Cu2(PO4)F (C2/c): calculated and measured properties

### Volume
| source | value | notes |
|---|---|---|
| r²SCAN+U+rVV10 | 10.66 Å³/atom | calculated |
| r²SCAN+U | 10.77 Å³/atom | calculated |
| r²SCAN | 10.77 Å³/atom | calculated |
| lab | 10.70 Å³/atom | diffraction |